DFT results

compound, symmetry, system, theory, remark, result, experiment
As₂Nb (100), "C2/m, #12", 8.1-Å-thick slab, DFT (r2SCAN), -, average nearest-neighbor distance ⟨d_NN⟩ 2.623 Å; distance between the top and bottom atomic planes of the slab 6.648 Å; shortest interatomic contact 2.557 Å, -
AsBaCaCdP (110), "Cmc2₁, #36", 12.7-Å-thick slab, DFT (PBEsol), -, surface energy 0.92 J/m², -
Ca₂GeRhSn (010), "C2/m, #12", 8.8-Å-thick slab, DFT (PBEsol), -, surface energy 1.07 J/m², -
α-MoB2, P6/mmm, "Se substituting for B, 1 in 16", BEEF-vdW, -, ΔE_sub 5.86 eV, -
SSe₇Zn₈, "P1, #1", "neutral interstitial Se (Seᵢ), relative to the pure elements, supercell of 32 atoms", MACE-MPA-0 (machine-learned potential), -, formation enthalpy 2.07 eV, -
beta-MgMoO₄, -, "substitutional In impurity at the Mg site (In_Mg) (site 1 of 2), substituted fraction x = 1/4", r2SCANh, -, computed largest energy gap near the Fermi level 3.808 eV; computed energy gap between occupied and unoccupied states 0.232 eV; total spin magnetic moment of the cell 1 μB; maximum local spin moment 0.327 μB, "undoped MgMoO4 (C2/m): band gap 4.97 eV (single crystal, optical absorption edge)"
CrGeO₄ (100), "I4₁md, #109", 9.3-Å-thick slab, DFT-LDA, doubtful: it includes the strain energy of another functional's geometry, surface energy 1.33 J/m², -
Br₆Ga₂Pb, "R3, #146", "neutral vacant Br site (Va_Br) (site 2 of 2), 36-atom host supercell", rVV10, -, total spin magnetic moment of the cell 1 μB; maximum local spin moment 0.176 μB, -